Simulation summary

With PBEsol, we obtain for Ag2 S1 [#224] a theoretical band gap of 1.65 eV. Measurements on Ag2 S1 (P21/c) find a band gap of 1.03 eV.
With PBE+D3, we obtain for an Al dopant on a Ge site in rutile GeO2 (1 out of 8) (remark: doubtful: it includes the strain energy of another functional's geometry) an energy of substitution of -2.24 eV.
With LDA, we obtain for a neutral vacancy on the Al sublattice in Al1 In3 O6 [#146] (pure-element reservoirs, 40-atom supercell) (remark: doubtful: it includes the strain energy of another functional's geometry) a ΔEf of 13.02 eV.
With r2SCAN, we obtain for the (11-20) surface plane of Si3 Sn1 [#160] (6.1 Å thick hydrogen-passivated film) an electron affinity χ of 3.31 eV.
With LDA, we obtain for an In dopant on a Si site (next to 2 Si, 3 Ti and 4 Zr) in Si2 Ti1 Zr1 [#26] (1 out of 16) an electronic DOS in a window of about ±0.4 eV centered on the Fermi energy of 0.401 states/eV per atom.
With HSE06@PBE, we obtain for stishovite (SiO2) a theoretical smallest valence-to-conduction band gap at the same k-point of 7.308 eV. Experiment gives it an optical gap of 8.75 eV (single crystal, 290 K, optical absorption threshold).
With PBEsol, we obtain for a substitutional Mn impurity in fcc Cu (1 out of 27) a unit-cell edge length a of 3.575 Å, an average of the 12 shortest interatomic distances from the doping site of 2.537 Å and a per-atom volume change ΔV/V0 of 0.789 %.
With PBE, we obtain for a neutral vacancy on the Cd sublattice in Cd1 Mg1 S2 [#156] (36-atom simulation cell) a theoretical maximum gap around the Fermi energy of 1.904 eV and a theoretical E_LUMO − E_HOMO of 0.000 eV.
With AM05, we obtain for a B dopant on a N site (next to 4 Nb and 2 Ta) in N2 Nb1 Ta1 [#44] (with 5% boron) (remark: doubtful) an electronic DOS in a window of about ±0.4 eV centered on the Fermi energy of 0.221 states/eV per atom.
Calculations on C2 N2 S2 Sr1 [#15] with PBEsol yield a total (electronic + ionic) dielectric constant of 6.9.
Calculations on Cd1 Mg3 S3 Se1 [#160] with r2SCAN yield a conduction-band effective mass of 0.25 mₑ.
Calculations on the (1 1 0) surface plane of As1 Mg2 Na2 Sb1 [#51] (9.0 Å slab) with r2SCAN (remark: doubtful: it includes the strain energy of another functional's geometry) yield a specific surface energy of 0.58 J/m^2.
Calculations on a neutral N vacancy (next to 1 Al) in YGaAl2N4 [P3m1] (32-atom cell) with PBE yield a largest host-atom relaxation distance of 0.095 Å.
With PBEsol, we obtain for a neutral vacancy on the Si sublattice in Si3 W2 Zr3 [#193] (32-atom simulation cell) an electronic DOS in a window of about ±0.4 eV centered on the Fermi energy of 0.544 states/eV per atom.
With PBE, we obtain for an In dopant on a Pb site in Cl1 O2 Pb1 Sb1 [#63] (1 out of 6) a net spin magnetic moment per cell of 1 Bohr magnetons.
Calculations on a neutral Si antisite on the W site (next to 2 Ge and 8 Si) in Ge1 Si3 W2 [#6] (24-atom simulation cell) with LDA yield an electronic DOS in a window of about ±0.4 eV centered on the Fermi energy of 0.303 states/eV per atom.
Calculations on CsCl-type RuSi [Pm-3m] with PW91 (remark: doubtful: it includes the strain energy of another functional's geometry) yield a formation enthalpy of -0.59 eV/atom. In the lab, RuSi (phase not stated) shows a formation enthalpy of -84.098 kJ/mol.
Calculations on the (010) surface of marcasite-type OsP2 [Pnnm] (11.8 Å film) with HSE06 yield a theoretical band gap of 1.23 eV. Measurements on bulk OsP2 (Pnnm) find a band gap of 1.2 eV (powder, 300 K, optical reflectance).
With PBEsol, we obtain for Ir1 O8 Ru3 [#10] a V/N of 10.4 Å^3/atom.
Calculations on the (11-20) surface plane of N2 Si1 Zn1 [#156] (13.8 Å slab) with r2SCAN+D3(BJ) yield a specific surface energy of 1.37 J/m^2.
With PBEsol, we obtain for Al1 Ga3 N2 P2 [#6] an average distance from Ga to the nearest atom of 1.994 Å and an average distance from Al to the nearest atom of 1.955 Å.
With PBEsol, we obtain for a neutral Se vacancy in a sheet of GeSb2SeTe3 (28-atom cell) (remark: doubtful) an IP of 4.23 eV.
Calculations on a Ti dopant on an Al site in Al1 In1 O6 Sc2 [#146] (1 out of 4) with LDA yield a theoretical maximum gap around the Fermi energy of 3.705 eV and a theoretical E_LUMO − E_HOMO of 0.000 eV.
With PBEsol, we obtain for the (11-20) surface of Ag2Cu2Al [R3m] (7.0 Å film) a work function Φ of 4.36 eV.